Simulation summary

NbVO₅ (Cm) by PBEsol -> volume 12.9 Å³ per atom
RuSi (Fm-3m) by PET-OMAD-S (machine-learned potential) -> volume 14.0 Å³ per atom
ScLuO₃ (R-3c) by MACE-MPA-0 (machine-learned potential) -> volume 13.5 Å³ per atom
rutile TiO2 (P42/mnm), +1% uniaxial strain along [001] by PBEsol -> volume 10.4 Å³ per atom [expt.: unstrained TiO2 (P42/mnm): volume = 10.38 Å³/atom (diffraction)]